DFT results

| Formula | System | Functional | Computed direct gap Eg,dir [eV] | experimental value |
|---|---|---|---|---|
| perovskite potassium tantalate | +1.2% uniaxial strain along [001] | LAK | 3.440 | unstrained KTaO3 (Pm-3m): smallest direct gap = 4.35 eV (single crystal, spectroscopic ellipsometry) |